Computed values

titanium sulfide Ti2S [P63/mmc]
functional: SCAN
volume: 16.0 Å3/atom
measured: Ti2S (Pnnm): volume 14.72 Å³/atom (diffraction)

cesium barium phosphide CsBaP [P4/nmm]
functional: HSE
calculated band-gap energy: 1.51 eV

ordered GaSn0.5Ge0.5Se [R3m]
functional: LDA
remark: without LO-TO splitting
ω_max(Γ): 285 cm⁻¹

Y4Fe4BC3 [I4mm]
functional: GGA-PBEsol
volume: 14.6 Å3/atom

potassium lithium titanium sulfide KLi3TiS4 [P-43m]
functional: LDA
heat of formation: -1.50 eV per atom

calcium platinum lead oxide CaPtPb2O6 [Cmmm], uniaxially strained by +4.5% along [100]
functional: r²SCAN
lattice parameter along the a axis: 7.907 Å
unit-cell edge length b: 10.52 Å
lattice parameter c: 3.451 Å
crystal density: 8.624 g/cm^3
average nearest-neighbour interatomic distance: 2.126 Å
shortest Pt–neighbor distance in the first coordination shell: 2.003 Å

lanthanum iron silicide LaFe2Si2 [I4/mmm]
functional: HSE
volume: 16.1 Å3/atom

zinc titanium fluoride ZnTiF6 [Fm-3m]
functional: PBEsol+SOC
calculated band-gap energy: 4.30 eV